Simulation summary

MACE-MPA-0 (machine-learned potential) predicts that CaRu2Ge2 (space group I4/mmm) has a cell volume per atom of 18.9 Å³/atom.
rev-vdW-DF2 gives Tl2ClI (space group Amm2) (-2.4% biaxial strain in the (001) plane) a lattice parameter a of 4.901 Å, a cell parameter along the b axis of 4.417 Å, a unit-cell parameter c of 12.63 Å, a ρ of 6.936 g cm⁻³, an average distance from each atom to its closest neighbor of 3.156 Å and a shortest center-to-vertex distance in the I coordination polyhedron of 3.263 Å.
MACE-MPA-0 (machine-learned potential) predicts that Co3PdNi2 (space group P3m1) has a cell volume per atom of 11.8 Å³/atom.
MACE-MPA-0 (machine-learned potential) gives RuPdNi2Ge4 (space group Pm) an E_form of -0.32 eV/atom.
PET-MAD-S 1.6 (machine-learned potential) predicts that Li2ZnSnSe4 (space group I-4) has a cell volume per atom of 24.8 Å³/atom. Measurements on Li2ZnSnSe4 (Pc) find a volume of 24.45 Å³/atom (296 K, diffraction).
PET-OMAD-S (machine-learned potential) gives MgPd3 (space group Cmmm) a cell volume per atom of 14.9 Å³/atom.
PBEsol gives YPd3Ge (space group P4mm) an E_form of -0.77 eV/atom.
r²SCAN gives Ge3Sn (space group P3m1) an E_form of 0.07 eV/atom.
LDA predicts that TaSnPtS6 (space group P3m1) has a theoretical band gap Eg of 0.00 eV.
PBE predicts that ScAlN2 (space group Cm) (-1.5% biaxial strain in the (010) plane, other dimensions held) has a CBM effective mass of 0.99 m₀.
PBE+D3(BJ) predicts that CdHgI4 (space group P-4m2) (-2.25% biaxial strain in the (001) plane) has a strain energy of 2.850 meV per atom and an average of the two in-plane principal stresses (tension taken as positive) of -0.495 GPa.
Tersoff (force field) predicts that Ge9Si (space group R3m) (-1.5% biaxial strain in the (0001) plane) has a cell volume per atom of 21.8 Å³/atom.
RPBE predicts that Hf3NbO8 (space group I-42m) (remark: doubtful: it includes the strain energy of another functional's geometry) has an E_form of -2.92 eV/atom.
PBEsol predicts that Ta2AsP (space group Imm2) (-2% biaxial strain in the (001) plane) has a cell volume per atom of 16.0 Å³/atom.
HSE06@PBE gives a sheet of Bi3InTe6 (remark: doubtful) a VBM depth below vacuum of 5.60 eV.
PET-OMat-S (machine-learned potential) gives rhombohedral Bi (-0.5% biaxial strain in the (0001) plane) a strain energy of 0.354 meV per atom and an average of the two in-plane principal stresses (tension taken as positive) of -0.309 GPa.
SevenNet-l3i5 (machine-learned potential) predicts that RbAgCl2 (space group P-3m1) has an E_form of -1.17 eV/atom.
EAM (force field) gives Ti3Pt2CuAl6 (space group Imm2) a cell volume per atom of 15.8 Å³/atom.
r²SCAN predicts that AgAlGe (space group F-43m) has a density of states within about 0.2 eV of the Fermi energy of 0.191 states/eV per atom, an avg. Fermi velocity vF of 8.009 10⁵ m/s, an elastic stiffness coefficient c11 of 86.58 GPa, an elastic stiffness coefficient c12 of 71.19 GPa and an elastic stiffness coefficient c44 of -3.93 GPa.
PBE predicts that PbSi3C2Ge2 (space group Pm) has a cell volume per atom of 17.0 Å³/atom.
PET-OMat-S (machine-learned potential) predicts that TiTaCSi (space group R3m) has an elastic stiffness coefficient c44 of 20.94 GPa, a ν (Hill average) of 0.389, a polycrystalline longitudinal elastic wave velocity vl of 5.275 km s⁻¹, a polycrystalline transverse sound velocity of 2.252 km s⁻¹ and a θD^el of 317.5 K.
PBEsol predicts that AuTe2I (space group Pmma) (+4.5% shear strain between [010] and [100]) has a strain energy of 1.107 meV per atom and a shear stress τ of 0.256 GPa.
PBEsol gives Si6O (space group P-31c) a density of states within about 0.4 eV of the Fermi energy of 0.345 states/eV per atom.
HSE06 gives SnSi4Ge5 (space group I-4m2) (+1.5% biaxial strain in the (001) plane) a theoretical band gap Eg of 0.76 eV.
rev-vdW-DF2 predicts that Hf2SSeTe2 (space group P3m1) has a cell volume per atom of 26.3 Å³/atom.
LDA gives a sheet of SnSeS (+1.5% biaxial strain in its plane) a strain energy of 5.316 meV per atom and an average in-plane stress (tensile positive) of 1.309 N/m.
PET-OMat-S (machine-learned potential) predicts that NbSSe (space group P3m1) (remark: doubtful: it includes the strain energy of another functional's geometry) has an E_form of -0.90 eV/atom.
LDA gives InGaPAs (space group Pmm2) (remark: doubtful: the gap is so narrow that the bands may be crossed or inverted) a theoretical direct band gap of 0.124 eV.
PBE gives BaAl2HfO6 (space group Imm2) a ρ of 6.855 g cm⁻³, an average distance from each atom to its closest neighbor of 2.005 Å, a lattice parameter a of 5.537 Å, a cell parameter along the b axis of 7.605 Å, a unit-cell parameter c of 5.359 Å and an average distance from the Ba site to the atoms in its nearest-neighbour shell of 2.444 Å.
LDA predicts that NiPt (space group Pm-3m) has a density of states within about 0.2 eV of the Fermi energy of 1.740 states/eV per atom and an avg. Fermi velocity vF of 3.108 10⁵ m/s.
PBEsol predicts that Y2WO6 (space group Ccce) (remark: doubtful) has a hole effective mass (harmonic mean over directions) of 1.550 m₀.
PBE+D3(BJ) gives t-Te (remark: without LO-TO splitting) a maximum zone-center phonon frequency (no LO-TO splitting) of 127 cm-1. In experiments on it, the highest zone-centre phonon is 141 cm⁻¹ (Raman at room temperature).